DFT results

C3H5N9 (P-1), biaxial ε_∥ = +2%, (001) plane by PET-OMat-S+D3(BJ) (machine-learned potential) -> mean atomic volume 10.2 Å^3/atom [experiment: unstrained C3H5N9 (P-1): volume 9.92 Å³/atom (150 K, diffraction)]
Cr2PtB2 (Immm), constrained to the Cr2NiB2 lattice by vdW-DF-cx -> density of states within about 0.2 eV of the Fermi energy 0.627 states/eV per atom
Li2RhGa (F-43m), biaxial ε_∥ = -1.2%, (001) plane by MACE-MPA-0 (machine-learned potential) -> strain energy per atom 1.064 meV atom⁻¹, mean biaxial stress (tension positive) -1.024 GPa
Li2MgI4 (Imma) by evGW0@PBEsol -> theoretical bandgap 4.01 eV
SiPH6F (R3m) by HSE06+BSE -> electron–hole binding energy of the lowest direct excitonic state 1.243 eV, E_opt (first bright exciton) 5.245 eV, refractive index n at 589 nm with electron-hole interaction 1.739
Mg2Sn3O8 (C2/m) by DFT (r2SCAN) -> theoretical E_g (direct) 3.340 eV
CaPdGe (P2_1/c) by MACE-MPA-0 (machine-learned potential) -> bulk modulus B_0 57 GPa
B2 WMo, biaxial ε_∥ = +1%, (001) plane by EAM (force field) (remark: without LO-TO splitting) -> top zone-centre optical mode 192 cm⁻¹
HgSnSeTe (P6_3mc) by r2SCAN+rVV10 (remark: doubtful) -> conduction-band effective mass 0.30 m_e
La3YLu2O9 (P3m1) by HSE06+BSE -> refractive index n at 589 nm with electron-hole interaction 2.149
NaAuSe (P6_3/mmc) by PET-MAD-S 1.6 (machine-learned potential) -> mean atomic volume 23.0 Å^3/atom
ZnGaAlS4 (I-4) by r2SCAN+rVV10 -> conduction-band effective mass 0.28 m_e
PtS (P42/mmc) by rSCAN -> mean atomic volume 18.7 Å^3/atom [experiment: volume 18.36 Å³/atom (diffraction)]
W3ZrS7Te (P3m1), biaxial ε_∥ = +0.8%, (0001) plane by GFN1-xTB (tight binding) (remark: doubtful: the gap is so narrow that the bands may be crossed or inverted) -> theoretical E_g (direct) 0.422 eV
AlNb2Mo (Immm) by MACE-MPA-0 (machine-learned potential) -> mean atomic volume 16.8 Å^3/atom
CdSrCrSnO6 (F-43m) by DFT-PBEsol -> formation energy -1.83 eV/atom
Ni2AuCuIn8 (P422), +2.25% shear strain between [001] and [110] by DFT (r2SCAN) -> theoretical bandgap 0.00 eV
Sc2VAsO8 (Amm2), biaxial ε_∥ = +1.5%, (001) plane by GW (G0W0 from PBEsol) -> theoretical bandgap 5.63 eV
antiperovskite Sr3SnO (Pm-3m), -3% biaxial strain in the (001) plane, other dimensions held by hybrid DFT (HSE06) -> theoretical bandgap 0.00 eV
Hf6SnSi (Pm-3) by r2SCAN+rVV10 (remark: doubtful: it includes the strain energy of another functional's geometry) -> formation energy -0.23 eV/atom
Sn6NO (R-3) by DFT (LDA) -> density of states within about 0.2 eV of the Fermi energy 0.553 states/eV per atom
CaFeSb2 (P4/nmm), at 1 GPa by DFT (r2SCAN) -> magnetic moment 0.00 μB per atom
ZnN6 (C2), -3% biaxial (001) strain at constant perpendicular cell length by AM05 -> hole conductivity effective mass (directional harmonic mean) 1.849 m_e
BaLi4P2 (R-3m) by SCAN+rVV10 (remark: doubtful: the cell isn't fully relaxed) -> conduction-band effective mass 0.45 m_e